We ran PET-OMat-S+D3(BJ) (machine-learned potential) on monoclinic Sn3Ge3N8 (space group Pm) (-2% isotropic strain within the (001) plane) and found that its volume is 13.9 Å³ per atom. We ran PBEsol on ZrSnO4 (space group Cmmm) (-3% biaxial strain in the (010) plane, other dimensions held) and found that its lowest optical phonon at the zone centre (negative if imaginary) is -27.95 cm⁻¹. When 10H-SiC (space group P3m1) (-1% strain applied along the [0001] axis) is calculated with PBEsol, the hole mass (harmonic mean over directions) is 0.641 m_e, the energy relative to the unstrained cell is 1.819 meV/atom and the uniaxial stress, positive in tension is -5.441 GPa. In the lab, unstrained SiC (4H, P63mc) shows a hole mass of 1 m_e (300 K). We ran PBEsol on Te4Se5 (space group P1) (P1 order with 89% unlike pairs) and found that its volume is 27.6 Å³ per atom. When L10 PtPd (-1.5% biaxial strain in (001), no Poisson relaxation) is calculated with MACE-MPA-0 (machine-learned potential), the energy relative to the unstrained cell is 10.13 meV/atom and the mean in-plane stress, positive in tension is -7.334 GPa. When ScNbP2Br2 (space group Pm) is calculated with PBE+D3(BJ), the theoretical band gap is 0.64 eV. We ran r²SCAN on monoclinic Pb5SnS4Se2 (space group C2/m) (remark: doubtful) and found that its hole mass (harmonic mean over directions) is 0.146 m_e. We ran r²SCAN on Ba2TaZrO6 (space group P4/mmm) (at 2.5 GPa) and found that its theoretical band gap is 0.00 eV. We ran PBEsol on trigonal AuAg3In4 (space group P3m1) and found that its lattice constant a is 3.214 Å, its lattice constant c is 18.12 Å, its density is 10.04 g/cm³, its mean distance to the nearest neighbour is 2.874 Å, its shortest distance from In to its first shell of neighbours is 2.868 Å and its longest distance from In to its first shell of neighbours is 3.237 Å. When a sheet of YInS2Cl2 is calculated with RPBE (remark: doubtful), the ionization energy is 7.07 eV. When monoclinic Ni4Al2BiSb (space group Pm) (-0.5% strain applied along the [001] axis) is calculated with LDA, the longest distance from Ni to its first shell of neighbours is 3.072 Å and the mean transverse strain is 0.192 %. We ran LDA on orthorhombic GeSiO4 (space group C2221) (-0.5% isotropic strain within the (010) plane) and found that its energy relative to the unstrained cell is 0.103 meV/atom and its mean in-plane stress, positive in tension is -0.245 GPa. We ran r²SCAN on a sheet of SnS2 (+3% biaxial strain in its plane) and found that its energy relative to the unstrained cell is 19.02 meV/atom and its mean in-plane stress, positive in tension is 2.589 N/m. We ran r²SCAN on face-centered cubic Cd and found that its density of states within about 0.2 eV of the Fermi level is 0.349 states/eV per atom. When orthorhombic CoNiGeSi (space group Pmm2) (+1.6% strain applied along the [001] axis) is calculated with PBEsol, the theoretical band gap is 0.00 eV. We ran r²SCAN on monoclinic InBN2 (space group Cm) (+2% strain applied along the [010] axis) and found that its lattice constant a is 12.93 Å, its lattice constant b is 2.832 Å, its lattice constant c is 5.301 Å, its density is 5.553 g/cm³, its mean distance to the nearest neighbour is 1.654 Å and its shortest distance from N to its first shell of neighbours is 1.468 Å. When trigonal Ta2W2MoN5 (space group P3m1) is calculated with PET-MAD-S 1.6 (machine-learned potential), the shear modulus (Hill average) is 119.7 GPa, the Young's modulus (Hill average) is 315.4 GPa, the elastic constant C11 is 484.1 GPa, the elastic constant C12 is 187.9 GPa, the elastic constant C13 is 171.6 GPa and the elastic constant C33 is 564.3 GPa. We ran PBE+D3 on orthorhombic In7P5As2 (space group Imm2) (Imm2 atomic arrangement with 48% mixed pairs) and found that its theoretical smallest direct gap is 0.259 eV. When rhombohedral NaBiF6 (space group R-3) is calculated with PBEsol, the lowest optical phonon at the zone centre (negative if imaginary) is 73.17 cm⁻¹, the mean electronic relative permittivity is 2.122, the long-wavelength refractive index (mean over directions) is 1.457 and the birefringence (extraordinary less ordinary index) is -0.008. We ran PBE on cubic Al3Co (space group Pm-3m) and found that its volume is 13.7 Å³ per atom. When hexagonal BN (space group P-6m2) is calculated with rev-vdW-DF2, the volume is 8.9 Å³ per atom. Experiment gives BN (F-43m) a volume of 5.91 Å³/atom (diffraction). When In3GaN2As2 (space group P-4m2) (-1% biaxial strain in the (100) plane) is calculated with MACE-MPA-0 (machine-learned potential), the energy relative to the unstrained cell is 1.208 meV/atom and the mean in-plane stress, positive in tension is -0.948 GPa. When monoclinic Sc2Al3BN6 (space group Cm) is calculated with revPBE, the theoretical band gap is 2.23 eV. We ran r2SCAN+rVV10 on trigonal GaAl5P3As3 (space group P3m1) (+2% isotropic strain within the (0001) plane) and found that its theoretical smallest direct gap is 1.622 eV.